Simulation summary

At the MACE-MPA-0 (machine-learned potential) level, indium bismuthide in Immm (-0.5% [100] uniaxial strain) shows a volume per atom of 30.6 Å^3/atom. Measurements on unstrained InBi (P4/nmm) find a volume of 29.88 Å³/atom (diffraction). At the GW (G₀W₀@PBE) level, lead titanate in R3m shows a computed band gap Eg of 4.09 eV.